## MgBe2P2 (space group P-3m1)
diffusion Monte Carlo on cohesion (with LDA's fixed nodes) results
cohesive energy by diffusion Monte Carlo: 3.54 eV per atom

## KBiFe₂O₅ (space group P2/c), double counting: following, kelvin: 600
PBEsol+DMFT at 600 K results
magnetic ions' share of the states at the poorer edge of the gap by DMFT, taken as 0 if there is no gap or a wide band sets it: 0.0 %

## AlSbBr₆ (space group Cm)
HSE results
calculated least direct gap: 3.14 eV

## Li₂VBr₄ (space group Cmmm)
PBEsol+DMFT at 600 K results
magnetic ions' share of the states at the poorer edge of that gap: 84 %

## Zr3MoO8 (space group I-42m)
HSE results
calculated band gap: 3.23 eV

## LuHf₂TaO₈ (space group P1)
r²SCAN results
formation energy: -3.63 eV/atom

## LiVO₃ (space group Cmce)
r2SCAN+rVV10 results
density: 2.64 g/cm³
energy above competing phases: 26 meV/atom
cohesive energy: 5.55 eV/atom
measured: LiVO3 (monoclinic, C2/c): density 3.0005 g/cm³

## Co3GeSi2 (space group Pnma)
r²SCAN results
net magnetic moment: 0.00 μB/atom

## MgTa3Ru2Pt2 (space group P4/nmm)
GGA-PBE results
density: 14.80 g/cm³
energy above competing phases: 133 meV/atom
cohesive energy: 6.71 eV/atom
states at Fermi level: 0.87 per eV per atom

## LiV₃S₆ (space group P1̄), double counting: fixed, kelvin: 600
PBEsol+DMFT at 600 K with a fixed double counting, paramagnetic results
paramagnet's gap by DMFT: 0.0 eV
mass enhancement by DMFT: 1.8
electronic heat capacity coefficient γ by DMFT, per formula unit: 47.2 mJ/(mol K²)
paramagnet's largest lasting local moment along one axis by DMFT: 0.8 μB
largest instantaneous local moment along one axis by DMFT: 1.95 μB

## Sc₂Zr₂B₅C (space group P3̄m1)
r²SCAN results
formation energy: -0.92 eV/atom

## MgPdTe (space group F-43m)
GGA-PBE results
volume: 22.0 Å³/atom

## FrAuO₂ (space group Cmcm)
r²SCAN results
electronic permittivity by r2SCAN: 3.43

## CrBe2 (space group Fd-3m)
r²SCAN results
density: 4.07 g/cm³
energy above competing phases: -176 meV/atom
cohesive energy: 3.97 eV/atom
measured: CrBe2 (P63/mmc): density 4.34 g/cm³ (X-ray density)

## SrPb₂TeO₆ (space group R3̄)
HSE results
calculated band gap: 4.29 eV

## MgTeO₃ (space group Pnma)
GGA-PBE results
density: 5.32 g/cm³
energy above competing phases: 54 meV/atom
cohesive energy: 4.34 eV/atom

## mixed-valence perovskite CsAuBr₃, compare: elements
RPBE results
volume in RPBE: 44.44 Å³ per atom
formation energy in RPBE: -0.918 eV per atom

## chalcopyrite CuInSe₂
a Pourbaix diagram (r2SCAN, with tabulated energies of ions and oxides) results
largest share of its atoms other than O and H that dissolve or leave as gas at pH 7 from −0.7 to 0.7 V: 50 %
volume of the solids with oxygen that it turns into where it is least stable at pH 7 from −0.7 to 0.7 V, over its own: 0.9
largest driving force to decompose in water at pH 7 from −0.7 to 0.7 V: 0.48 eV per atom

## Rb₂PaTaO₆ (space group Fm3̄m)
r2SCAN+U results
density: 7.57 g/cm³

## geikielite (MgTiO₃) (space group R3̄)
r2SCAN+rVV10 results
shear modulus: 97 GPa
Young's modulus: 247 GPa

## ordered K₀.₅Na₀.₅NiO₂ (space group Cmcm)
r2SCAN+U results
largest atomic moment: 1.01 μB
magnetisation: 0.00 T
lead of parallel spins over the best other order: -5 meV per magnetic atom

## Cs₂VF₇ (space group P4/nmm)
r2SCAN+U results
formation energy: -2.89 eV/atom

## Cs₃BO₃ (space group P6₃/mmc)
GGA-PBE results
density: 4.30 g/cm³
energy above competing phases: 45 meV/atom
cohesive energy: 4.36 eV/atom

## KLa₂NbO₆ (space group C2/m)
HSE results
calculated least direct gap: 5.27 eV

## NaCaBi (space group P6₃/mmc)
GGA-PBE results
formation energy: -0.68 eV/atom

## CoCl₂ (space group Pbcn)
GGA-PBE results
volume: 19.6 Å³/atom
measured: CoCl2 (R-3m): volume 21.09 Å³/atom (diffraction)

## calcite-type ScBO₃ (space group R3̄c)
r²SCAN results
net magnetic moment: 0.00 μB/atom

## TlAuF₆ (space group P4₁2₁2)
r2SCAN+rVV10 results
density: 7.64 g/cm³
energy above competing phases: -12 meV/atom
cohesive energy: 3.06 eV/atom

## C3PO3N3 (space group R3m)
r2SCAN+D4 results
formation energy: -0.48 eV/atom

## NaLuS₂ (space group R3̄m)
HSEsol results
formation energy: -2.04 eV/atom

## Ti₂OsIr (space group Fm3̄m), spin polarization neglected
r²SCAN results
volume: 14.7 Å³/atom

## AcAlO₃ (space group Pm3̄m)
r²SCAN results
calculated least direct gap: 4.73 eV